rhombohedral FeY<sub>2</sub>NaO<sub>6</sub> in No. 148, uniaxial [0001] strain of +3%; LDA; m<sub>e</sub>* 1.59 mₑ
trigonal TiHf<sub>2</sub>N<sub>3</sub> in No. 164; GGA-PBE; formation energy per atom -1.73 eV per atom
hexagonal AlBaGe in No. 187; GGA-PBEsol; formation energy per atom -0.51 eV per atom
hexagonal MoTiTe<sub>4</sub> in No. 187, +0.75% shear deformation between [1-100] and [11-20]; r²SCAN; density of states within about 0.2 eV of the Fermi energy 0.231 states/eV per atom
trigonal Al<sub>3</sub>P<sub>2</sub>As in No. 156; GGA-PBE; bulk elastic modulus 76 GPa
tetragonal Ge<sub>5</sub>SiN<sub>8</sub> in No. 82, -2.4% (001) biaxial strain; GGA-PBEsol; a-axis lattice constant 6.607 Å; c 6.900 Å; ρ 5.549 g/cc; mean NN distance 1.798 Å; distance from nitrogen to the closest atom in its first coordination shell 1.751 Å; d<sub>max</sub> from N to its first coordination shell 1.852 Å
monoclinic SnMgGe<sub>2</sub>O<sub>7</sub> in No. 5; mBJ; m<sub>e</sub>* 0.41 mₑ
monoclinic Ga<sub>4</sub>P<sub>2</sub>AsSb in No. 8; LDA (remark: doubtful: the gap is so narrow that the bands may be inverted); hole effective mass (harmonic mean over directions) 0.097 mₑ
cubic IrMgSr<sub>2</sub>O<sub>6</sub> in No. 225; GGA-PBEsol (remark: not the ground state); density of states within about 0.2 eV of the Fermi energy 0.577 states/eV per atom; spin polarisation near the Fermi level 0.88 %; maximum local spin moment 0.726 Bohr magnetons
LaIn3 in Pm-3m; GGA-PBE; polycrystalline longitudinal sound velocity 3.447 km/s; isotropic aggregate V<sub>S</sub> 1.953 km/s; Θ<sub>D</sub> (elastic) 213.9 K [experimental value: Debye temperature 194 K (calorimetric, specific heat at 1.5-4.2 K)]
monoclinic Ga<sub>2</sub>InScO<sub>6</sub> in No. 8, +3% (001) biaxial strain; GGA-PBEsol; a-axis lattice constant 13.17 Å; unit cell dimension b 3.314 Å; c 5.933 Å; ρ 5.254 g/cc; mean NN distance 1.935 Å; distance from oxygen to the closest atom in its first coordination shell 1.858 Å
Zr2Ni2ZnGe in Amm2, -2% uniaxial strain along [010]; GGA-PBE; density of states within about 0.4 eV of the Fermi energy 0.980 states/eV per atom; spin polarisation near the Fermi level 7.73 %; maximum local spin moment 0.304 Bohr magnetons; strain-induced change in total energy 3.656 meV/atom; σ<sub>uniaxial</sub> (tensile > 0) -3.788 GPa
PtSnZr<sub>2</sub>Se<sub>8</sub>, two-dimensional structure, uniaxial Δa/a<sub>0</sub> = -0.8%, with a the shortest lattice vector; LDA; computed min. direct gap 0.310 eV
tetragonal Zr<sub>2</sub>PbBaO<sub>6</sub> in No. 123, uniaxial [110] strain of +3%; HSE06@PBE; computed bandgap energy 4.63 eV
wurtzite gallium nitride in No. 186, uniaxial [11-20] strain of -1%; Stillinger-Weber (force field); cell volume per atom 11.4 Å³/atom [experimental value: unstrained GaN (P63mc): volume 11.52 Å³/atom (diffraction)]
trigonal Mo<sub>2</sub>Ni in No. 164; GGA-PBEsol; ρ 10.01 g/cc; mean NN distance 2.633 Å; a-axis lattice constant 2.667 Å; c 6.749 Å; average Mo-site bond length (3 nearest neighbors) 2.633 Å
trigonal AuSbCl<sub>2</sub>I<sub>2</sub> in No. 156; PBE+D3(BJ); ρ 6.054 g/cc; mean NN distance 2.878 Å; a-axis lattice constant 4.338 Å; c 10.83 Å; average Au-site bond length (6 nearest neighbors) 2.883 Å
hexagonal NbVC<sub>2</sub> in No. 187; GGA-PBE (remark: without LO-TO splitting); highest optical phonon frequency at Γ 640 cm^-1
LuScSi2O7 in C2; GGA-PBEsol; cell volume per atom 12.0 Å³/atom
NbWHf2O8 in Immm; MACE-MPA-0 (machine-learned potential); minimum optical phonon frequency ω<sub>min</sub> at the Γ point (imaginary modes negative) 68.87 cm^-1
SrCaZr2O6 in P4/mmm; SevenNet-0+D3(BJ) (machine-learned potential); cell volume per atom 14.4 Å³/atom
BiFeO2S in P4mm, +1.5% uniaxial strain along [110]; GGA-PBE; mean transverse strain ε<sub>trans</sub> -0.369 %
trigonal Zr<sub>2</sub>S<sub>3</sub>Se in No. 156; SevenNet-l3i5+D3(BJ) (machine-learned potential); cell volume per atom 22.8 Å³/atom
trigonal Zn<sub>2</sub>CdMg<sub>3</sub>O<sub>6</sub> in No. 156, uniaxial [11-20] strain of +1%; SevenNet-l3i5 (machine-learned potential); cell volume per atom 13.1 Å³/atom
trigonal ZnCdSe<sub>2</sub> in No. 156; GGA-PBEsol (remark: doubtful); low-frequency dielectric constant 11.4
BSb in F-43m; SevenNet-0 (machine-learned potential); cell volume per atom 18.4 Å³/atom
rhombohedral Ti<sub>4</sub>CaS<sub>8</sub> in No. 166, uniaxial [11-20] strain of -2%; GGA-PBE; cell volume per atom 21.1 Å³/atom
matlockite-type BaFCl in P4/nmm; WC; computed min. direct gap 5.320 eV
ζ-Fe2N-type ditungsten carbide, -2.4% (001) biaxial strain; r²SCAN; cell volume per atom 12.1 Å³/atom
trigonal Be<sub>2</sub>MgAs<sub>2</sub> in No. 164; HSE06@PBE; computed min. direct gap 3.178 eV
corundum-type indium oxide; HSE06@PBE; computed min. direct gap 2.644 eV [experimental value: In2O3 (cubic bixbyite, Ia-3): optical gap 3.75 eV]
trigonal TiSiC<sub>2</sub> in No. 156; PET-MAD-S 1.6 (machine-learned potential); bulk elastic modulus 187 GPa